Task: estimate the vdW-DF3-opt2 result for MgSc2Se4 [R-3m] (remark: without LO-TO splitting).
Answer: highest Γ-point phonon frequency 350 cm-1

Task: estimate the HSE12s result for GaZr4Sc [Cmmm, orthorhombic].
Answer: calculated band-gap energy 0.00 eV

Task: estimate the WC result for GaRbSbH [P3m1, trigonal].
Answer: electron band mass 0.06 m_e

Task: estimate the r2SCAN result for ordered Ba0.25Ca0.75ZnGe [C2/m, monoclinic].
Answer: D(E) averaged from about 0.4 eV below to about 0.4 eV above EF 0.196 states/eV per atom, highest Γ-point phonon frequency of the simulation cell 235.9 cm-1 and mixing enthalpy with respect to P63/mmc BaZnGe and P63/mmc CaZnGe 18.54 meV atom⁻¹

Task: estimate the r2SCAN result for ordered ScTe0.5S0.5 [P63/mmc, hexagonal] (under biaxial strain of -1.2% in the (0001) plane).
Answer: ρ(300 K) 32.7 μΩ-cm

Q: What does AM05 give for ordered W0.5Mo0.5Ni [Pm, monoclinic] (remark: doubtful)?
A: The average vF is 3.129 10⁵ m/s.

Task: estimate the r2SCAN+SOC result for wolframite-type NbScO4 (+2% [001] uniaxial strain).
Answer: volume per atom 11.7 Å³/atom

Q: What does mTASK give for RbI [P63/mmc]?
A: The calculated band-gap energy is 8.11 eV.
When RbI (rocksalt, Fm-3m) is measured, the band gap is 6.1 eV.

Q: What does LDA give for BiAg2NaBr6 [R3, rhombohedral]?
A: The calculated band-gap energy is 1.90 eV.

Task: estimate the GLLB-SC result for Sr2Sn [Fm-3m].
Answer: orientationally averaged effective hole mass (harmonic average) 0.627 m_e

Q: What does HSE06 give for Lu2N [P-3m1, trigonal]?
A: The volume per atom is 19.2 Å³/atom.

Q: What does HSE06 give for MgCdSSe [Pmm2] (+0.8% biaxial strain in the (010) plane)?
A: The calculated band-gap energy is 2.65 eV.